DFT results

rock-salt NaF / DFT-PBEsol / calculated bandgap: 6.12 eV [experimental value: band gap 11.6 eV (NaCl structure)]
In4TeSeS2 (space group R3m), +2.25% shear strain between [1-100] and [0001] / PBE+D3(BJ) / calculated bandgap: 0.24 eV
Ba3SrCo4O12 (space group Pm), spins ferromagnetic / DFT-r2SCAN / calculated bandgap: 0.00 eV
rutile SnO2 (space group P42/mnm), shear strain of +1.12% between the [100] and [001] directions / DFT-PBEsol / calculated bandgap: 0.88 eV [experimental value: SnO2 (P42/mnm): band gap 3.7 eV (n-type)]
Cd2Hg2STe3 (space group Pm), under biaxial strain of -1.2% in the (100) plane / PW91 / calculated bandgap: 0.00 eV
WSO6 (space group P4/mmm) / DFT-HSE06 / calculated bandgap: 0.00 eV
InGa3S4 (space group P3m1), with the lattice vectors of InGa3Se4 / PBE+D3(BJ) / calculated bandgap: 0.65 eV
MgZnSi2O6 (space group R3) / optB88-vdW+U / calculated bandgap: 4.98 eV
MgV2O4 (space group Imma) / DFT-PBEsol / calculated bandgap: 0.00 eV
Zn3HgSe4 (space group Pm), under biaxial strain of -0.5% in the (010) plane / HSE06@PBE / calculated bandgap: 1.52 eV
Sc2BN3 (space group P-3m1) / DFT-PBEsol / calculated bandgap: 0.00 eV
MnPtGa (space group P63/mmc), under biaxial strain of -1.6% in the (0001) plane / optB86b-vdW / calculated bandgap: 0.00 eV
CoAu2AgSn4 (space group P2/m), uniaxially strained by -0.5% along [010] / DFT-PBEsol / calculated bandgap: 0.00 eV
AgAlTe2 (space group I-42d) / HSE06@PBE / calculated bandgap: 1.99 eV [experimental value: band gap 2.35 eV]
MgO (space group F-43m) / DFT-HSE06 / calculated bandgap: 5.24 eV [experimental value: MgO (Fm-3m): band gap 7.8 eV]
TiSi2O6 (space group C222) / DFT-PBE / calculated bandgap: 4.12 eV